Calculations on ordered ScTe0.5S0.5 in No. 160 (+2% biaxial strain in (11-20), no Poisson relaxation) with r2SCAN yield a lowest optical phonon at the zone centre (negative if imaginary) of 129.5 cm⁻¹.

With r2SCAN, we obtain for ordered W2CSi0.5Ge0.5 in No. 187 (using the Ta4C2SiGe cell parameters) a theoretical band gap of 0.00 eV.

With HSE06, we obtain for Cu2GeSeTe2 in No. 8 a density of states within about 0.4 eV of the Fermi level of 0.147 states/eV per atom.

With r2SCAN+SOC, we obtain for Nb4ZnC2P in P-6m2 a volume of 14.1 Å³/atom.

With r2SCAN, we obtain for antifluorite Mg2Ge in No. 225 a Poisson's ratio (Hill average) of 0.158, a longitudinal speed of sound in a polycrystal of 6.272 km/s, a transverse speed of sound in a polycrystal of 3.996 km/s and an elastic Debye temperature of 471.1 K. In experiments on it, the Debye temperature is 492 K (single crystal, from elastic constants).

Calculations on BaSr2NiO4 in No. 15 (at 2.5 gigapascals) with rigid-ion Morse (force field) (remark: without LO-TO splitting) yield a top optical phonon of 680 cm-1.

With r2SCAN, we obtain for LiTaIrAl in F-43m (at 8 GPa) a volume of 13.8 Å³/atom.

With HSE06, we obtain for MgWS4 in No. 13 a mean electron mass of 0.32 m_e.

With r2SCAN+D3(BJ), we obtain for C2Cl4S2 in No. 14 (at 6 gigapascals) a lattice constant a of 6.061 Å, a lattice constant b of 5.441 Å, a lattice constant c of 8.423 Å, a density of 2.776 g/cm³, a mean distance to the nearest neighbour of 1.775 Å and a shortest distance from S to its first shell of neighbours of 1.810 Å.

Calculations on TiPtAu in P4/nmm with MACE-MPA-0 (machine-learned potential) yield an energy of formation of -0.71 eV/atom.

Calculations on Ga2O3 in No. 148 with r2SCAN yield a volume of 10.1 Å³/atom. In experiments on Ga2O3 (C2/m), the volume is 10.44 Å³/atom (273 K, diffraction).

Calculations on CoZnSn2O6 in No. 146 with SevenNet-l3i5 (machine-learned potential) yield a bulk modulus of 137 GPa.

Calculations on ordered Mg0.75Zn0.25Se0.5Te0.5 in No. 38 with MN15-L (remark: doubtful) yield a hole mass (harmonic mean over directions) of 0.465 m_e.

With HSE06, we obtain for vacancy-ordered double perovskite Cs2HfBr6 a theoretical smallest direct gap of 4.515 eV.

Calculations on 1T-HfS2 in P-3m1 with r2SCAN+D3(BJ) (remark: without LO-TO splitting) yield a top optical phonon of 336 cm-1. In the lab, it shows a highest zone-centre phonon of 337.4 cm⁻¹ (1T, single crystal, 300 K, Raman scattering).

With RPA@r2SCAN, we obtain for Sc2NS in R-3m (remark: doubtful: it includes the strain energy of another functional's geometry) an energy of formation of -2.06 eV/atom.

With SevenNet-0+D3(BJ) (machine-learned potential), we obtain for Rb2LiRhBr6 in No. 164 (+2% axial strain in the [11-20] direction) an energy relative to the unstrained cell of 0.603 meV/atom and a uniaxial stress, positive in tension of 0.326 GPa.

With r2SCAN, we obtain for Na4BaSb2 in No. 166 an energy of formation of -0.77 eV/atom.

Calculations on SrCaZnAs2 in No. 36 (+1.6% biaxial strain in (100), no Poisson relaxation) with r2SCAN yield an energy relative to the unstrained cell of 4.173 meV/atom and a mean in-plane stress, positive in tension of 1.612 GPa.

With PBEsol+DMFT, we obtain for CrS in No. 194 (remark: not the ground state) a largest lasting moment of a d shell in the paramagnet of 3.864 μB and a largest instantaneous moment of a d shell of 4.011 μB.

With HSE06, we obtain for LuInSe2 in No. 166 a theoretical band gap of 0.86 eV.

Calculations on WSn2SSe5 in No. 156 with r2SCAN+rVV10 yield a volume of 23.8 Å³/atom.

Calculations on Pt3AuAl8 in No. 221 with r2SCAN yield a lowest optical phonon at the zone centre (negative if imaginary) of 101.0 cm⁻¹.

Calculations on Cu2Ga2O5 in R3m with r2SCAN yield a volume of 10.8 Å³/atom.

With r2SCAN, we obtain for AgCuIn2S4 in I-42m an energy of formation of -0.62 eV/atom.

Calculations on BeCdZn2S4 in I-42m with HSE06 yield a theoretical band gap of 3.45 eV.

With SevenNet-0 (machine-learned potential), we obtain for δ-WN in No. 187 (biaxially strained by +1% in the (10-10) plane) (remark: without LO-TO splitting) a top optical phonon of 290 cm-1.

Calculations on Sc3TaO in No. 221 with LDA yield a volume of 16.2 Å³/atom.

With PBEsol, we obtain for InPO4 in No. 20 (remark: without LO-TO splitting) a top optical phonon of 1105 cm-1.

With PBEsol, we obtain for BaSrZn2SiGa in No. 156 a volume of 25.3 Å³/atom.

With PBEsol+D3(BJ), we obtain for ordered CuBS1.5Se0.5 in No. 5 a mean electron mass of 0.47 m_e.

Calculations on ordered In0.5Ga0.5S0.5Te0.25Se0.25 in No. 6 with PBEsol (remark: doubtful) yield a mean electron mass of 0.30 m_e.